Calculated properties

Compound, Space group, System, Functional, Remark, Result, expt.
CeMnCuGe2, I-4m2, -, PBEsol, -, ΔE_f -0.44 eV atom⁻¹, -
SrCdS2O8, R-3, -, HSE06, doubtful, orientationally averaged effective hole mass (harmonic average) 3.044 m_0, -
Mg2SnSiN4, I-42m, at 3 GPa, HSE06, -, cell parameter a 4.474 Å; c-axis length 9.420 Å; crystal density 4.429 g/cm3; mean nearest-neighbour distance 1.868 Å; smallest first-neighbour distance of tin 2.067 Å; maximum first-shell bond length around tin 2.067 Å, -
LiLa2RuO6, P21/c, -2.4% (001) biaxial strain, PBEsol, -, highest spin moment of any atom 1.852 Bohr magnetons; median photon energy of the optical transitions 5.971 eV; strain energy 8.581 meV atom⁻¹; mean in-plane stress σ_∥ (positive = tensile) -4.606 GPa, "unstrained LiLa2RuO6 (P21/c): ordered moment = 2.2 μB (for Ru, give or take 0.2, by neutron diffraction)"
HfFe2, Fd-3m, with the lattice vectors of HfMo2, WC, -, electronic density of states near the Fermi level (within about 0.2 eV) 0.590 states/eV per atom; spin polarization around the Fermi energy -15.29 %; highest spin moment of any atom 2.360 Bohr magnetons, -
Ca3Cu2O4Cl2, I4/mmm, -1% (100) biaxial strain, PBEsol, -, cell volume per atom 13.9 A^3/atom, -
Zr6Co4AgAu, I4/mmm, uniaxial strain ε = -0.5% along [001], r2SCAN, -, avg. transverse strain ε_T 0.240 %, -
copper(II) metavanadate (CuV2O6), P-1, -, PBEsol+DMFT, -, largest long-lived d-shell local moment in the paramagnetic state 0.804 Bohr magnetons; max. instantaneous d moment 0.933 Bohr magnetons, -
AlBi2Se4, R-3m, -, LDA, -, electronic density of states near the Fermi level (within about 0.2 eV) 0.328 states/eV per atom, -
TaVCN, R-3m, -, TPSS, -, theoretical band gap E_g 0.00 eV, -
YRu2Cd3, P6/mmm, -, PBEsol, -, ΔE_f 0.15 eV atom⁻¹, -
Ti2VNi3, R-3m, uniaxial strain ε = +1% along [1-100], PBEsol, -, cell volume per atom 12.7 A^3/atom, -